DFT results

Tl3SbS3 (R3m) / r2SCAN meta-GGA / computed smallest direct gap: 1.489 eV
Sc2O2S (I4/mmm), on the lattice of Sc2O2Se / HSE06 hybrid DFT / computed smallest direct gap: 3.349 eV
YSc4N5 (R-3m) / r2SCAN meta-GGA / computed smallest direct gap: 1.125 eV
HfZrO4 (P-4m2) / PW91 / computed smallest direct gap: 4.232 eV
AlAuHf (F-43m) / r2SCAN meta-GGA / computed smallest direct gap: 0.993 eV
BaSrO2 (P4/mmm), at 12 GPa / DFT (PBE) / computed smallest direct gap: 1.781 eV
2H-WSSe / HSE06 hybrid DFT / computed smallest direct gap: 2.303 eV; vs experiment: WSSe (alloy, P63/mmc): optical gap 1.77 eV (1 layer, micro-photoluminescence peak)
Bi3SbSeSTe4, freestanding sheet / DFT-LDA / computed smallest direct gap: 1.164 eV
rock-salt PbTe (Fm-3m), +1.5% uniaxial strain along [001] / HSE03 / computed smallest direct gap: 1.103 eV; vs experiment: unstrained PbTe (rocksalt, Fm-3m): smallest direct gap 0.32 eV (300 K)
Mg3ZnO4 (P4/mmm), -1.2% uniaxial strain along [001] / GW (G0W0 from PBE) / computed smallest direct gap: 5.374 eV
beryllium difluoride (P6222) / PBE0@PBE / computed smallest direct gap: 11.22 eV
Sc4InBAs6 (P3m1) / DFT (PBE) / computed smallest direct gap: 0.218 eV